Computed values

Mn4Si (I4/m) by r²SCAN => ΔEf -0.18 eV atom⁻¹
orthorhombic BaCuF4 (Cmc2_1, no. 36) by r²SCAN => spin polarisation of the current along its most favourable direction 0.0 %, largest altermagnetic splitting between spin-up and spin-down bands 0.00 eV, avg. altermagnetic splitting ΔE_avg 0.000 eV, E(lowest non-altermagnetic order) − E(lowest altermagnetic order) -0.8 meV per magnetic atom
cubic CaMn7O12 (Im-3, no. 204) by r²SCAN+U => volume 10.1 Å3/atom [measured: CaMn7O12 (R-3): volume 10.01 Å³/atom (250 K, diffraction)]
orthorhombic Fe3CrO6 (Cmc2_1, no. 36) by r²SCAN+U => ρ 4.97 g cm⁻³